Simulation summary

## pre-perovskite PbTiO3 [I4/m], +2% biaxial strain in the (110) plane
DFT-PBEsol results
volume: 14.9 Å³ per atom
experiment: unstrained PbTiO3 (I4/m): volume 14.65 Å³/atom (293 K, diffraction)

## trigonal ordered In0.75Ga0.25N [P3m1], +0.8% axial strain in the [0001] direction
GFN1-xTB (tight binding) results
volume: 16.2 Å³ per atom

## monoclinic ordered Ge0.25Si0.75O2 [P2/m], ε_biax = -1% in the (010) plane
DFT-PBEsol results
volume: 8.1 Å³ per atom

## Pd3PtSe4S4 [P-1], -1.5% biaxial strain in the (001) plane
DFT-PBEsol results
volume: 20.6 Å³ per atom

## rhombohedral BaMgSTe [R3m]
DFT-PBE results
volume: 29.9 Å³ per atom

## orthorhombic ordered WS0.5Se1.5 [Pmm2]
GFN1-xTB (tight binding) results
volume: 18.3 Å³ per atom

## monoclinic SnGe5 [C2/m], ε_biax = -0.5% in the (001) plane
GFN1-xTB (tight binding) results
volume: 25.3 Å³ per atom

## Ni2AlO4 [Fd-3m]
DFT-PBEsol results
volume: 9.4 Å³ per atom

## ZrSi2O6 [C2], -1% uniaxial strain along [100]
RPBE results
volume: 16.3 Å³ per atom

## Ta2Ru2CN3 [C2/m]
MACE-MPA-0 (machine-learned potential) results
remark: doubtful: it relaxed to a cell whose proportions differ from the given one's by over 8%
volume: 10.7 Å³ per atom

## trigonal TiO2 [P3221]
rigid-ion Morse (force field) results
volume: 19.2 Å³ per atom
experiment: TiO2 (P42/mnm): volume 10.41 Å³/atom (diffraction)

## Eu2FeGa8 [P4/mmm]
PBE+U results
volume: 19.9 Å³ per atom

## monoclinic MgCuO2 [Cm]
DFT-PBE results
volume: 12.0 Å³ per atom

## tetragonal CaNi2As2 [I4/mmm]
DFT-PBE results
volume: 16.8 Å³ per atom

## hexagonal Co6ZrSiGe5 [P6mm], ε_biax = -1.5% in the (0001) plane
LAK results
volume: 12.9 Å³ per atom

## tetragonal HfSe2 [P42/nmc]
DFT-PBE results
volume: 23.9 Å³ per atom

## rhombohedral Li2NbOsO6 [R3], ε_biax = -2.4% in the (0001) plane
DFT (LDA) results
volume: 9.7 Å³ per atom

## antiperovskite Na3OCl, ε_biax = +2% in the (111) plane
DFT-PBEsol results
volume: 18.5 Å³ per atom
experiment: unstrained Na3OCl (Pm-3m): volume 18.18 Å³/atom (diffraction)

## SnSi2 [C2/m], +1% uniaxial strain along [001]
MACE-MPA-0 (machine-learned potential) results
volume: 24.7 Å³ per atom

## LaRu4P12 [Im-3], +0.5% uniaxial strain along [001]
DFT-PBEsol results
volume: 15.3 Å³ per atom

## trigonal MoWSSe3 [P3m1], -3% axial strain in the [0001] direction
rev-vdW-DF2 results
volume: 19.3 Å³ per atom

## tetragonal Ni2Zn2SbAs [P4mm]
optB88-vdW results
volume: 15.4 Å³ per atom

## rhombohedral RbBe2BO3F2 [R32]
MACE-MPA-0 (machine-learned potential) results
volume: 13.4 Å³ per atom
experiment: volume 12.53 Å³/atom (293 K, diffraction)

## Sr2ZrTiO6 [Amm2]
rigid-ion Morse (force field) results
remark: doubtful
volume: 13.3 Å³ per atom